DFT results

zinc-blende CdTe (F-43m) | HSE | calculated band gap 1.5 eV [experiment: band gap = 1.5 eV (sphalerite, at Γ)]
trigonal Cd$_{3}$SSe$_{2}$ (P3m1) | r²SCAN | calculated band gap 1.0 eV
ilmenite LN | mBJ | calculated band gap 4.7 eV [experiment: LiNbO3 (phase not stated): band gap = 4.19 eV (6 K, indirect, optical absorption)]
orthorhombic AgLiTa$_{2}$O$_{6}$ (Cmmm) | GGA-PBE | calculated band gap 1.7 eV
trigonal titania (TiO$_{2}$) (P3$_{2}$21), under biaxial strain of -1.2% in the (11$\bar{2}$0) plane | HSE | calculated band gap 5.2 eV [experiment: unstrained TiO2 (phase not stated): band gap = 3.0 eV (298 K)]
trigonal Ca$_{2}$Mg$_{4}$SbBi$_{3}$ (P3m1), in the Ca$_{2}$Mg$_{4}$AsBi$_{3}$ lattice | HSE | calculated band gap 1.2 eV
trigonal Mo$_{4}$STe$_{7}$ (P3m1), under biaxial strain of -1.2% in the (0001) plane | DFT-LDA (remark: doubtful: the gap is so narrow that the bands may be crossed or inverted) | calculated band gap 0.1 eV
tetragonal TiZrC$_{2}$ (P4/mmm) | WC | calculated band gap 0.0 eV
rhombohedral SnHfO$_{3}$ (R$\bar{3}$) | HSE | calculated band gap 3.0 eV
monoclinic NbSnPtS$_{6}$ (Cm) | vdW-DF-cx | calculated band gap 0.0 eV
orthorhombic PbSnTe$_{2}$ (Pmma), under biaxial strain of +1% in the (001) plane | r²SCAN | calculated band gap 0.0 eV
VCo2Ge (Fm-3m), at 12 GPa | DFT-LDA | calculated band gap 0.0 eV
hexagonal LaCl3 (P63/m), -2.4% biaxial strain in the (0001) plane | HSE | calculated band gap 5.8 eV [experiment: unstrained LaCl3 (P63/m): band gap = 7.0 eV]
tetragonal SmY$_{2}$O$_{4}$Cl (P4/mmm) | GGA-PBEsol | calculated band gap 0.0 eV
W$_{2}$SSe$_{3}$, 2D sheet, -0.5% equibiaxial in-plane strain | GGA-PBEsol | calculated band gap 0.0 eV
orthorhombic Co$_{2}$NiRuSi$_{8}$ (Pmm2) | AM05 | calculated band gap 0.0 eV
rhombohedral BiAlO$_{3}$ (R3c), under biaxial strain of -2% in the (0001) plane | GGA-PBEsol | calculated band gap 2.7 eV
trigonal Ti$_{8}$Al$_{4}$CN$_{3}$ (P$\bar{3}$m1), under biaxial strain of -0.75% in the (10$\bar{1}$0) plane | GGA-PBE | calculated band gap 0.0 eV
LaScTa2O8 (P2), using the LaYTa2O8 cell parameters | PBE0 | calculated band gap 6.1 eV
Cd2SSe (P3m1) | HSE | calculated band gap 1.8 eV
CaB2PtO6 (R-3), +1% biaxial strain in the (10-10) plane | SCAN | calculated band gap 2.8 eV
2H-gallium(III) phosphide | GGA-PBEsol | calculated band gap 1.2 eV [experiment: GaP (P63mc): band gap = 2.19 eV (nanostructure, film, 10 K, photoluminescence excitation)]
cubic K3Bi (Fm-3m) | GW (G0W0@PBE) | calculated band gap 0.8 eV
trigonal PbGeBr$_{6}$ (P312), in the PbSnBr$_{6}$ lattice | DFT-LDA | calculated band gap 0.8 eV
monoclinic BaSb$_{2}$ (P2$_{1}$/m), +3% biaxial strain parallel to (001), zero out-of-plane strain | r²SCAN | calculated band gap 0.0 eV
tetragonal perovskite barium titanium oxide, +1.5% biaxial strain parallel to (001), zero out-of-plane strain | HSE | calculated band gap 3.3 eV [experiment: BaTiO3 (P4mm): band gap = 3.3 eV (n-type)]
Ti2V2Si3Pd (Pm) | r²SCAN | calculated band gap 0.0 eV
Ge3N4 (I-43d), +1.5% biaxial strain in the (111) plane | GGA-PBE | calculated band gap 1.6 eV
rhombohedral ScInAl$_{2}$O$_{6}$ (R3), -4.5% axial strain along [0001] at fixed cross-section | GGA-PBE | calculated band gap 3.1 eV
orthorhombic Cs$_{3}$K$_{3}$O$_{2}$Br$_{2}$ (Fmmm) | HSE06@PBE | calculated band gap 1.9 eV
rhombohedral NaYAsBr (R3m), under biaxial strain of +2% in the (0001) plane | GW (G0W0@PBEsol) | calculated band gap 3.0 eV
tetragonal TiVO$_{4}$ (I$\bar{4}$m2), relaxed from F$_{222}$ | HSE | calculated band gap 0.0 eV